Calculated properties

Crystal; Space group; System; Functional; Remark; Volume [Å³ per atom]; lab value
ZrTi2N3 (zirconium titanium nitride); I4/mmm, no. 139; (001) in-plane biaxial strain of -1%; r2SCAN; -; 10.3; -
nitratine (NaNO3); -; (0001) in-plane biaxial strain of +2.4%; PET-OMAD-S (machine-learned potential); -; 12.8; unstrained NaNO3 (R-3c): volume = 12.48 Å³/atom (293 K, diffraction)
HfZr2TiSe8 (hafnium zirconium titanium selenide); I-42m, no. 121; -; r2SCAN; -; 23.8; -
KInSe2 (potassium indium selenide); I-42d, no. 122; (001) in-plane biaxial strain of -1%; PBE; -; 34.6; unstrained KInSe2 (C2/c): volume = 31.17 Å³/atom (diffraction)
ordered Ge0.25Si0.75O2; C2, no. 5; pressurized to 16 GPa; r2SCAN; -; 10.2; -
antiperovskite Co3GaN; -; -; WC; -; 10.2; -
Ag-Co compound AgCo; R-3m, no. 166; -; EAM (force field); -; 14.3; -
TiMoAlC; P-3m1; at 4 GPa; PBEsol; -; 13.0; -
Ti3MoN2 (titanium molybdenum nitride); Imm2, no. 44; -0.75% [010] uniaxial strain; PBEsol; -; 12.1; -
YGaN2 (yttrium gallium nitride); P4/mmm, no. 123; -; PBEsol; -; 12.4; -
Al4HfZrC5 (aluminum hafnium zirconium carbide); R3m, no. 160; (0001) in-plane biaxial strain of +2%; SevenNet-0 (machine-learned potential); -; 12.4; -
Pt4Se7Te; Cm; -; PBEsol; -; 20.4; -
BiRuV2O6 (bismuth ruthenium vanadium oxide); R3, no. 146; -; PET-OMat-S (machine-learned potential); not the ground state; 12.0; -
rhombohedral BaTiO3; -; -; WC; -; 12.7; volume = 12.85 Å³/atom (diffraction)
wurtzite SiC; -; -; PBEsol; -; 10.5; volume = 10.34 Å³/atom (diffraction)
rock-salt CaSe; Fm-3m, no. 225; +1.2% [111] uniaxial strain; PET-MAD-S 1.6 (machine-learned potential); -; 26.4; -
SrMn2As2; P-3m1; spins ferromagnetic; LDA; -; 18.6; -
Mg2HfTiO6 (magnesium hafnium titanium oxide); Fm-3m, no. 225; -; r2SCAN; -; 12.1; -
ordered W0.25Mo0.75Te2; Pmm2, no. 25; -; r²SCAN+rVV10; -; 25.8; -
ordered Ga0.5Al0.5Sb; P3m1, no. 156; -; LDA; -; 28.1; -
In6Ga2Te7S; Amm2; +2% uniaxial strain along [100]; r2SCAN; -; 31.6; -
BAlSb2; R3m; -0.5% biaxial strain in the (0001) plane; r2SCAN; -; 23.5; -
Ga3 In1 S2 Se2; P3m1, no. 156; +1.5% [1-100] uniaxial strain; MACE-MPA-0+D3(BJ) (machine-learned potential); -; 24.9; -
Zn-In compound Zn5In; R32, no. 155; -; PET-OMAD-S (machine-learned potential); -; 16.6; -
Cd4Mn7CoO16; P-4m2; -; PBE+U; -; 12.2; -
MgCoO2; Cm; -1% biaxial strain in the (100) plane; rigid-ion Morse (force field); -; 11.9; -
Sr2RuFeO6; P4/mmm; +0.75% uniaxial strain along [110]; MACE-MPA-0 (machine-learned potential); -; 12.6; -
AlZrTaC3; C2/c; -; PBE; -; 11.4; -
Ir2Pd2AlAs (iridium palladium aluminum arsenide); P4mm, no. 99; -; LAK; -; 16.5; -
VWS4 (vanadium tungsten sulfide); P2_1/c, no. 14; pressurized to 5 GPa; PBE; -; 16.6; -
ordered Sn0.5Si0.5O2; P-3m1, no. 164; -; r2SCAN; -; 21.7; -
body-centered cubic Ni; -; -; PBE; -; 11.0; Ni (Fm-3m): volume = 10.94 Å³/atom (diffraction)